HfTiB2 in Pmn21, (100) surface, 9.4 Å film / r2SCAN+SOC / vacuum work function: 3.7 eV
hexagonal niobium disilicide(0001) surface, 17.5 Å thick film / DFT-r2SCAN / vacuum work function: 4.0 eV [observed: NbSi2 (P6222): work function = 4.34 eV]
In2Al5 in R-3m, (11-20) surface, 7.7 Å film / DFT-PBE / vacuum work function: 3.8 eV
MoReS4 in C2/m, #12, two-dimensional crystal, 2 layers thick / PBE+D3(BJ) / vacuum work function: 4.4 eV
galena (lead sulphide) in Fm-3m, #225, (110) face, 6.3 Å thick film / optB86b-vdW / vacuum work function: 4.5 eV [observed: PbS (Fm-3m): work function = 4.8 eV]
ordered Hf0.5Zr0.5SeTe in P2/m, #10, two-dimensional crystal, 2 layers thick / DFT-r2SCAN / vacuum work function: 5.1 eV
TiAl3-type NbGa3(100) surface, 7.5 Å thick film / DFT-PBE / vacuum work function: 4.2 eV
In2SbBi, Sn_Bi (site 2 of 3) in a sheet, 1 in every 6 substituted / DFT (LDA) (remark: doubtful) / vacuum work function: 4.9 eV
TiNb2CN2(10-10) surface in P-3m1, #164, 5.4 Å thick film / DFT-PBE / vacuum work function: 4.0 eV
FeC2N2S2 in C2/m, #12, two-dimensional crystal, 1 ML / DFT-PBEsol / vacuum work function: 5.0 eV
metallic silver (Ag), (0001)-cut slab, slab thickness of about 7 Å / r2SCAN+SOC / vacuum work function: 4.5 eV
CoNiB2 in Amm2, (110) surface, 5.2 Å film / DFT-PBE / vacuum work function: 5.3 eV
Li2GaPTe, (110) film, about 10 Å thick (on the ordered crystal's own axes), with Ag for the outermost Li / DFT-PBEsol / vacuum work function: 4.8 eV
Pd in Fm-3m, (110) surface, 6.8 Å film / optB88-vdW / vacuum work function: 5.0 eV [observed: work function = 5.2 eV ((110) face)]
tantalum(IV) carbide (TaC), (11-20)-cut slab, about 11 Å thick, with silicon in place of the outermost carbon / r2SCAN+SOC / vacuum work function: 4.9 eV
GaAl2 in C2/m, (001) surface, 4.7 Å film / DFT-PBE / vacuum work function: 4.3 eV
MoReS3Se in Pm, sheet, 3 layers / r2SCAN+D3(BJ) (remark: doubtful) / vacuum work function: 4.3 eV
HfMoN2(11-20) surface in P-6m2, #187, 4.4 Å thick film / DFT-PBE / vacuum work function: 3.5 eV
TiSnS2Se2, two-dimensional crystal / DFT-PBEsol (remark: doubtful) / vacuum work function: 5.6 eV
HfTiTaN3(11-20) surface in P3m1, #156, 9.2 Å thick film / DFT (LDA) / vacuum work function: 3.8 eV
PdAu, (11-20)-cut slab, thickness ≈ 8 Å, indexed as {110} in the underlying cubic cell, Pt substituted for the outermost Pd / DFT-r2SCAN / vacuum work function: 5.3 eV
MnFe6(100) surface in C2/m, #12, 8.9 Å thick film / DFT-PBE / vacuum work function: 4.2 eV
IrNiSi2(010) surface in Pmc21, #26, 17.9 Å thick film / DFT-r2SCAN / vacuum work function: 4.7 eV
pyrite-type palladium diselenide(001) surface, 6.3 Å thick film / DFT-PBE / vacuum work function: 5.1 eV [observed: PdSe2 (puckered pentagonal layered, Pbca): work function = 4.88 eV (film, 20 layers, Kelvin probe force microscopy)]